First-principles data

monoclinic EuNi₂Tb₂ in C2/m / PBE+U / a-axis length: 13.27 Å / cell parameter along the b axis: 3.864 Å / lattice parameter c: 9.916 Å / conventional unit-cell parameter β: 106.9 degrees
tetragonal Pb₄SSeTe₂ in P4/mmm, shear strain of +4.5% between the [001] and [110] directions / r2SCAN / mean nearest-neighbour (NN) spacing: 3.165 Å / minimum distance from S to its nearest neighbors: 3.165 Å / d_max from S to its first coordination shell: 3.168 Å
half-Heusler MgCuSb in F-43m, -1.5% biaxial strain in the (001) plane / PBEsol / lowest optical phonon frequency at Γ (imaginary shown as negative): 166.3 cm⁻¹
RhO2, sheet, -1% biaxial strain in its plane / PBE / lowest optical phonon frequency at Γ (imaginary shown as negative): 456.4 cm⁻¹
RbPbI2Br in Pmmm, at 1.5 GPa, started as Pmmm / r2SCAN / mean atomic volume: 41.6 Å3/atom
trigonal C₅Ge₂Si₃ in P3m1, +3% (0001) biaxial strain, out-of-plane dimension fixed / PBEsol / elastic strain energy: 32.09 meV per atom / mean biaxial stress (tension positive): 14.65 GPa
monoclinic CGeSn₂ in Cm / PET-MAD-S 1.6 (machine-learned potential) (remark: without LO-TO splitting) / maximum zone-center phonon frequency (no LO-TO splitting): 542 cm⁻¹
Li8SiGeO8 in Amm2, -0.8% uniaxial strain along [010] / HSE06@PBE / computed energy band gap: 6.53 eV
paraelectric LiNbO3 in R-3c / rev-vdW-DF2 / mean atomic volume: 10.9 Å3/atom [measured: volume = 10.29 Å³/atom (diffraction)]
monoclinic Al₄F₃N₃ in C2, +1% (001) biaxial strain / HSE06@PBE / computed direct gap Eg,dir: 4.417 eV
LaBiAl2O6 in P42/mcm / PBE+D3(BJ) / hole conductivity effective mass (directional harmonic mean): 1.232 m_e
tetragonal Co₄Fe₅Pd in P4/mmm / MACE-MPA-0 (machine-learned potential) / Hill shear modulus: 81.31 GPa / Young's modulus E in the Hill approximation: 213.7 GPa / second-order elastic constant C11: 264.5 GPa / second-order elastic constant C12: 138.8 GPa / second-order elastic constant C13: 170.1 GPa / second-order elastic constant C33: 236.7 GPa
Ti2SiO6 in C2, -1% uniaxial strain along [001] / AM05 / mean atomic volume: 17.8 Å3/atom
tetragonal Fe₂InLa₂ in P4/mbm / PBE / ΔHf: -0.07 eV per atom
trigonal Au₂BiIn₂ in P3m1 / PET-OMat-S (machine-learned potential) / bulk modulus K: 47 GPa
tetragonal MoO₁₂W₃ in P4mm / HSE06@PBE / computed direct gap Eg,dir: 1.812 eV
trigonal GaGe₂SbTe₅ in P3m1, +3% (0001) biaxial strain / rev-vdW-DF2 / elastic strain energy: 9.154 meV per atom / mean biaxial stress (tension positive): 1.751 GPa
rhombohedral Cl₂GdP₂Ta in R3̄m / HSEsol / magnetization M: 1.17 Bohr magnetons per atom
tetragonal Cu₂Ni in I4/mmm, -0.8% (001) biaxial strain / PBE / lowest optical phonon frequency at Γ (imaginary shown as negative): 152.1 cm⁻¹
trigonal CHf₄NSn₂ in P3̄m1 / PBEsol / ΔHf: -1.02 eV per atom
NaLiTa2Se6 in Cmmm / r2SCAN / crystal density: 6.151 g/cm3 / mean nearest-neighbour (NN) spacing: 2.630 Å / a-axis length: 9.572 Å / cell parameter along the b axis: 9.596 Å / lattice parameter c: 5.088 Å / average distance from the Se site to its 2 nearest neighbors: 2.548 Å
SrFeCrF7 in C2/c / r2SCAN / magnetization M: 0.00 Bohr magnetons per atom
rhombohedral Ga₂InO₆Sc in R3 / PBE / electron effective mass m*: 0.29 m_e
rhombohedral Ag₃BrS in R3 / LDA / electron effective mass m*: 0.24 m_e